First-principles data

LaAgSn (P6$_3$mc) / DFT-PBEsol / density: 7.913 g/cm³ / mean distance to the nearest neighbour: 2.944 Å / lattice constant a: 4.786 Å / lattice constant c: 7.732 Å / mean distance from the Ag site to its 10 nearest neighbours: 3.206 Å
cubic perovskite BaRuO3 (Pm-3m) / SevenNet-0 (machine-learned potential) / lowest optical phonon at the zone centre (negative if imaginary): 113.7 cm⁻¹
monoclinic Cu$_2$SiS$_3$, under +5.4% shear between [010] and [100] / DFT-HSE06 / computed band gap: 2.49 eV [measured: unstrained Cu2SiS3 (Cc): band gap = 2.56 eV (powder)]
CdPb4Te5 (I4/mmm) / PET-OMat-S (machine-learned potential) / lowest optical phonon at the zone centre (negative if imaginary): -49.37 cm⁻¹
Ca2SiTe4 (I-42m) / PET-MAD-S 1.6+D3(BJ) (machine-learned potential) (remark: doubtful: the cell is unstable against strain in DFT) / elastic constant C11: 25.73 GPa / elastic constant C12: 8.07 GPa / elastic constant C13: 8.07 GPa / elastic constant C33: 10.63 GPa / elastic constant C44: -2.42 GPa
LiBeAs (P6$_3$mc) / DFT-r2SCAN / hole mass (harmonic mean over directions): 0.234 m_e
HfZrNb$_2$V$_4$Ge$_4$ (I4mm) / DFT-PBEsol / bulk modulus: 181 GPa
hexagonal lanthanum(III) oxide, under +3.6% shear between [1$\bar{1}$00] and [0001] / sX-LDA / computed smallest direct gap: 5.100 eV [measured: La2O3 (C-form, Ia-3): optical gap = 5.6 eV (film, onset of strong absorption, UV absorption edge)]
CsYHgF$_6$ (P312), uniaxial [0001] strain of +2% / DFT-r2SCAN (remark: doubtful: two programs disagree under PBEsol) / lattice constant c: 6.304 Å
SnGe$_3$Si$_8$ (P3m1) / DFT-PBEsol (remark: without LO-TO splitting) / highest zone-center phonon: 472 cm-1
Sr$_2$ScNbO$_6$ (Fm$\bar{3}$m) / DFT (LDA) / computed band gap: 2.71 eV
Ba$_2$ZrSnN$_4$ (I$\bar{4}$) / DFT-PBEsol / elastic Debye temperature: 267.2 K
Li6OSI2 (Fm-3m) / DFT-PBEsol / computed band gap: 3.45 eV
V3Se2 (I4/mmm), on the lattice of V3S2 / r2SCAN+rVV10 / mean distance to the nearest neighbour: 2.494 Å / mean distance from the Se site to its 5 nearest neighbours: 2.494 Å
YZr$_3$ (P$\bar{6}$m2) / LDA (VWN) / density of states within about 0.2 eV of the Fermi level: 1.143 states/eV per atom / mean Fermi velocity: 2.310 10⁵ m/s
Cu$_4$AgIn (C2/m), in the unit cell of Au$_4$AgIn / DFT-PBEsol (remark: without LO-TO splitting) / highest zone-center phonon: 126 cm-1
Cd$_3$ZnS$_2$Te$_2$ (P3m1), at p = 4.5 GPa / DFT-r2SCAN / volume: 26.4 Å³/atom
Sc$_2$HgIn (Fm$\bar{3}$m) / DFT-r2SCAN / density of states within about 0.2 eV of the Fermi level: 0.868 states/eV per atom / mean Fermi velocity: 2.777 10⁵ m/s
Ba$_3$CoO$_6$ (C2/m) / DFT-r2SCAN / lowest optical phonon at the zone centre (negative if imaginary): 79.70 cm⁻¹
Sr$_2$CdI$_6$ (P$\bar{3}$1m), at p = 3 GPa / HSE06+D3 / computed band gap: 3.09 eV
CsBrF$_2$ (Pnnm) / DFT-r2SCAN / static dielectric constant: 5.2
In$_4$GaSb$_5$ (I$\bar{4}$) / DFT-r2SCAN (remark: without LO-TO splitting) / highest zone-center phonon: 200 cm-1
CuPS$_3$ (P4$_2$/mnm), at p = 4 GPa / r2SCAN+D4 (remark: without LO-TO splitting) / highest zone-center phonon: 589 cm-1
Sr$_2$CrTaO$_6$ (I4/m) / mBJ (remark: not the ground state) / magnetic moment: 0.30 μB/atom
BaCu$_2$As$_2$ (P4/mmm) / DFT-PBEsol / volume: 20.1 Å³/atom
InAl5AsSb5 (P3m1), at 3 GPa / DFT-HSE06 / change in volume: -4.671 %
HfRuI$_6$ (P$\bar{3}$1m), (0001)-plane biaxial strain: -0.75% / DFT (LDA) (remark: without LO-TO splitting) / highest zone-center phonon: 215 cm-1
SrCuO$_6$I (P312), uniaxial [1$\bar{1}$00] strain of +1.5% / AM05 (remark: doubtful) / energy relative to the unstrained cell: 0.029 meV/atom / uniaxial stress, positive in tension: 0.607 GPa
MgZn$_5$O$_6$ (P$\bar{3}$m1), at p = 6 GPa / DFT-HSE06 / computed band gap: 3.29 eV
GaAl$_5$N$_4$P$_2$ (P3m1), at p = 4.5 GPa / DFT-r2SCAN / volume: 12.9 Å³/atom
SrPb$_2$Te$_3$ (P$\bar{3}$m1) / DFT-HSE06 / formation energy: -0.95 eV/atom
KTlInTaSe$_4$ (I222) / DFT-PBEsol / volume: 29.8 Å³/atom